Computed values

- NaTl-type LiZn (space group Fd-3m), Cd substituting for Zn, 1 in 16: DFT (LDA) substitution energy 0.00 eV
- SnGe (space group F-43m): DFT-PBEsol density of states within about 0.4 eV of the Fermi level 0.078 states/eV per atom
- MoSi2-type FeAl2 (space group I4/mmm, #139), (100) surface plane, thickness t = 5.9 Å: DFT-PBE (remark: doubtful) work function 4.16 eV
- NaLi3C2O6 (space group C2/m): r²SCAN+D3(BJ) (remark: doubtful) hole mass (harmonic mean over directions) 3.749 m_e
- Sb2S3 (space group C2/m): PBE+D3(BJ) theoretical band gap 0.78 eV; vs measured: Sb2S3 (orthorhombic): band gap 1.7 eV (0 K, approximate)
- MgCd3Zn2O6 (space group P3m1, #156), neutral Zn antisite on the Cd site (Zn_{Cd}) (site 3 of 3), 48 atoms/cell: DFT-PBEsol theoretical gap between filled and empty levels 0.082 eV
- Hf2ZrCN2 (space group P-3m1, #164), neutral Zr antisite on the Hf site (Zr_{Hf}), 24-atom supercell, referenced to the pure elements: DFT-PBEsol formation energy 0.15 eV
- InGaSe2 (space group Cm, #8), 2D form, 4 ML: r²SCAN+D3(BJ) mean distance to the nearest neighbour 2.513 Å, height between the outermost atoms 17.95 Å, mean spacing of the layers 4.926 Å
- Hg2STe (space group R3m, #160): DFT (LDA) density of states within about 0.4 eV of the Fermi level 0.097 states/eV per atom
- ScBN2 (space group C2/m, #12): SevenNet-0 (machine-learned potential) formation energy -1.22 eV per atom
- alpha-quartz BeF2 (space group P3121), (0001) surface, 8.7 Å film: PBE0@PBE ionization energy 11.96 eV
- Ga3AlIn2Sb6 (space group Cm, #8): rev-vdW-DF2 (remark: doubtful: it includes the strain energy of another functional's geometry) formation energy 0.03 eV per atom
- α-GeSe, 2D form, 1-layer slab: HSE06@PBE electron affinity 3.15 eV; vs measured: GeSe (Pnma): electron affinity 4.27 eV (ionisation energy less the band gap)
- HfZr2N3 (space group P-3m1, #164): DFT-PBEsol lattice constant a 3.203 Å, lattice constant c 7.866 Å
- Hf2Zr2Se5S3, 2D form: DFT-PBEsol (remark: doubtful: it includes the strain energy of another functional's geometry) energy of mixing from HfZrSe4 and HfZrS4 as such sheets 1.168 meV/atom
- Na2CuW2O8 (space group P-1, #2): DFT-PBE volume 12.8 Å³ per atom
- CoNiO4 (space group P2/m, #10): PBE+D3(BJ) density of states within about 0.2 eV of the Fermi level 0.465 states/eV per atom, spin polarisation near the Fermi level -77.80 %, largest spin moment on one atom 0.701 μB
- Fe2CoPd (space group P4/mmm, #123), (110) surface plane, thickness t = 3.8 Å: DFT-PBEsol work function 4.74 eV
- Bi2Se3 (space group Pnma, #62), (010) surface plane, thickness t = 6.2 Å: DFT-PBEsol electron affinity 3.86 eV
- Ga3Al2P5 (space group R3m), (11-20) surface, 5.8 Å film: revPBE theoretical smallest direct gap 0.610 eV
- InGaAs2 (space group P3m1, #156), (11-20) surface plane, thickness t = 8.4 Å: PET-OMat-S (machine-learned potential) surface energy 0.39 J/m²
- AlAs, (001) film, about 8 Å thick, with Ga for the outermost Al: DFT-PBE work function 4.76 eV
- TiNiSi2 (space group Pmn21, #31), (100) surface plane, thickness t = 3.8 Å: SevenNet-l3i5 (machine-learned potential) surface energy 1.34 J/m²
- Si2CGe (space group R3m, #160), (11-20) surface plane, thickness t = 5.3 Å: PET-OMat-S (machine-learned potential) surface energy 1.20 J/m²
- In6PSb5 (space group P-3m1, #164), (10-10) surface plane, thickness t = 7.3 Å: DFT-PBEsol work function 4.13 eV
- ZrTa7C8 (space group P2/m): WC (remark: doubtful: it includes the strain energy of another functional's geometry) formation energy -0.72 eV per atom
- RbCl (space group R-3m, #166), Ba-for-Rb substitution (Ba_{Rb}), doped with 25% barium and biaxially strained by +1% in the (111) plane: DFT-PBE lattice constant a 5.713 Å, lattice constant c 6.797 Å, mean distance from the doped site to its 8 nearest neighbours 3.465 Å, change in volume per atom -0.399 %
- PdNi (space group R-3m, #166), Zn-for-Ni substitution (Zn_{Ni}), 1 of 16 replaced: PET-OMat-S (machine-learned potential) substitution energy -1.04 eV
- LiLaTiO4 (space group P4/nmm, #129), (100) surface plane, thickness t = 5.6 Å: DFT-r2SCAN theoretical smallest direct gap 2.438 eV
- molybdenite (MoS2) (space group P63/mmc, #194), In-for-Mo substitution (In_{Mo}), 1 of 8 replaced: PBE+D3(BJ) theoretical widest gap near the Fermi level 0.407 eV, theoretical gap between filled and empty levels 0.000 eV
- AlSb, (100) film, about 14 Å thick, with As for the outermost Sb: DFT-PBE work function 4.24 eV
- GaAlPSb (space group R3m), (11-20) surface, 6.2 Å film: DFT-PBE theoretical band gap 0.17 eV